DFT results

K3NaMoWO8 in P3m1 / GGA-PBEsol / volume: 17.1 Å³/atom
Cd3ZnTeS3 in Pmm2 / r²SCAN / volume: 26.1 Å³/atom
CuZnAl4 in I41/amd / r2SCAN+rVV10 / volume: 16.3 Å³/atom
yttrium orthotantalate in Cmc21 / GGA-PBEsol / volume: 13.0 Å³/atom; vs experimental value: YTaO4 (P2/c): volume = 12.25 Å³/atom (diffraction)